{"compound": "InAlPAs", "space_group": "R3m, #160", "method": "DFT (LDA)", "lattice constant a [Å]": 4.039, "lattice constant c [Å]": 19.89, "density [g/cm³]": 4.390, "mean distance to the nearest neighbour [Å]": 2.450, "shortest distance between two atoms [Å]": 2.425}
{"compound": "Zr6CN5", "space_group": "P-3m1, #164", "method": "DFT (r2SCAN)", "lattice constant a [Å]": 3.262, "lattice constant c [Å]": 15.95}
{"compound": "Pb3Sn2Se2Te3", "space_group": "C2", "method": "DFT (PBEsol)", "lattice constant a [Å]": 7.659, "lattice constant b [Å]": 22.11, "lattice constant c [Å]": 4.406, "density [g/cm³]": 7.617, "mean distance to the nearest neighbour [Å]": 3.065, "mean distance from Se to its 6 nearest neighbours [Å]": 3.068}
{"compound": "alpha-PbO2-type SnO2", "space_group": "Pbcn", "method": "DFT (PBEsol)", "lattice constant a [Å]": 4.735, "lattice constant b [Å]": 5.742, "lattice constant c [Å]": 5.240, "density [g/cm³]": 7.027, "mean distance to the nearest neighbour [Å]": 2.038, "shortest distance between two atoms [Å]": 2.038, "measured": "a = 4.714, b = 5.727, c = 5.214 Å (powder, X-ray diffraction, on the paper's own axes); SnO2 (P42/mnm): density = 7 g/cm³ (288 to 298 K)"}
{"compound": "CdHgS2", "space_group": "R3m, #160", "method": "DFT (PBE)", "lattice constant a [Å]": 4.217, "lattice constant c [Å]": 20.60, "density [g/cm³]": 5.920, "mean distance to the nearest neighbour [Å]": 2.575, "shortest distance between two atoms [Å]": 2.570}
{"compound": "Ta2W", "space_group": "P4/mmm, #123", "method": "DFT (r2SCAN)", "lattice constant a [Å]": 3.246, "lattice constant c [Å]": 9.841}
{"compound": "gray Se", "method": "r2SCAN+D3(BJ)", "lattice constant a [Å]": 4.314, "lattice constant c [Å]": 5.023, "measured": "a = 4.366, c = 4.959 Å (hexagonal, 298 K)"}
{"compound": "Mg5ZnO6", "space_group": "Amm2, #38", "method": "DFT (r2SCAN)", "lattice constant a [Å]": 4.211, "lattice constant b [Å]": 3.484, "lattice constant c [Å]": 18.07}
{"compound": "tetragonal WSi2", "space_group": "I4/mmm", "method": "DFT (PBEsol)", "lattice constant a [Å]": 3.202, "lattice constant c [Å]": 7.816, "density [g/cm³]": 9.944, "mean distance to the nearest neighbour [Å]": 2.594, "shortest distance between two atoms [Å]": 2.587, "measured": "a = 3.212, c = 7.88 Å (tetragonal), density = 9.75 g/cm³ (MoSi2 type (C11b), X-ray density)"}
{"compound": "Ni2AuSn", "space_group": "Cmcm", "method": "DFT (PBEsol)", "lattice constant a [Å]": 6.067, "lattice constant b [Å]": 8.780, "lattice constant c [Å]": 4.280, "density [g/cm³]": 12.62, "mean distance to the nearest neighbour [Å]": 2.588, "shortest distance between two atoms [Å]": 2.581}
{"compound": "Hf3ZrSe8", "space_group": "P2/m, #10", "system": "arsenic substituting for selenium (site 2 of 4), 1 out of 16", "method": "r2SCAN+D3(BJ)", "lattice constant a [Å]": 6.154, "lattice constant b [Å]": 3.738, "lattice constant c [Å]": 12.98, "mean distance from the doped site to its 3 nearest neighbours [Å]": 2.642, "change in volume per atom [%]": -1.328}
{"compound": "Zr3GeO8", "space_group": "I-42m, #121", "system": "tantalum substituting for zirconium (4-fold site), 1 out of 6", "method": "DFT (r2SCAN)", "lattice constant a [Å]": 5.014, "lattice constant c [Å]": 10.47, "mean distance from the doped site to its 4 nearest neighbours [Å]": 1.976, "change in volume per atom [%]": -0.449}
{"compound": "Mo4SSe7", "space_group": "P3m1, #156", "system": "antimony substituting for molybdenum (site 1 of 4), 25% Sb-doped", "method": "r2SCAN+D3(BJ)", "lattice constant a [Å]": 3.366, "lattice constant c [Å]": 26.11, "mean distance from the doped site to its 6 nearest neighbours [Å]": 2.681, "change in volume per atom [%]": 6.113}
{"compound": "Ga4Se3S", "space_group": "P3m1, #156", "system": "zinc substituting for gallium (site 4 of 4), 1 out of 16", "method": "PBE+D3(BJ)", "lattice constant a [Å]": 3.756, "lattice constant c [Å]": 15.44, "mean distance from the doped site to its 4 nearest neighbours [Å]": 2.434, "change in volume per atom [%]": -1.260}
{"compound": "Rb2MnHgF6", "space_group": "Fm-3m", "method": "DFT (PBEsol)", "lattice constant a [Å]": 9.160, "density [g/cm³]": 4.671, "mean distance to the nearest neighbour [Å]": 2.207, "mean distance from Rb to its 12 nearest neighbours [Å]": 3.272}
{"compound": "Pb3Zr2TiO9", "space_group": "P3m1, #156", "method": "DFT (PBE)", "lattice constant a [Å]": 5.828, "lattice constant c [Å]": 7.274, "density [g/cm³]": 7.731, "mean distance to the nearest neighbour [Å]": 2.087, "mean distance from Pb to its 3 nearest neighbours [Å]": 2.478}